DFT results

TaSn4S10 in P-3m1, -1.6% uniaxial strain along [1-100] / rVV10 / lattice constant a: 3.634 Å / lattice constant c: 29.49 Å / density: 4.760 g/cm³ / mean distance to the nearest neighbour: 2.576 Å / shortest distance from S to its first shell of neighbours: 2.538 Å / longest distance from S to its first shell of neighbours: 2.607 Å
ordered ZrMo0.5W0.5Fe4 in P3m1 / PBEsol (remark: doubtful) / magnetic moment: 0.16 μB per atom
MnNi2 in I4/mmm / SevenNet-l3i5 (machine-learned potential) (remark: not the ground state) / shear modulus (Hill average): 106.8 GPa / Young's modulus (Hill average): 276.0 GPa / elastic constant C11: 354.8 GPa / elastic constant C12: 117.9 GPa / elastic constant C13: 174.0 GPa / elastic constant C33: 358.7 GPa
Pb2BiTaO6 in Amm2 / MACE-MPA-0 (machine-learned potential) / volume: 17.6 Å³ per atom
Bi2Te3 in R-3m / GFN1-xTB (tight binding) / volume: 30.2 Å³ per atom; vs measured: volume 33.87 Å³/atom (diffraction)
AlTaO4 in P-4m2 / PBEsol / calculated smallest direct gap: 3.007 eV
Li2Mg3As2Te in P4/mmm / PET-OMAD-S (machine-learned potential) / elastic constant C44: 16.83 GPa
YGa2Al3N6 in P3m1, +2% (11-20) biaxial strain / PBE / hole mass (harmonic mean over directions): 0.532 m_e / energy relative to the unstrained cell: 9.848 meV/atom / mean in-plane stress, positive in tension: 6.510 GPa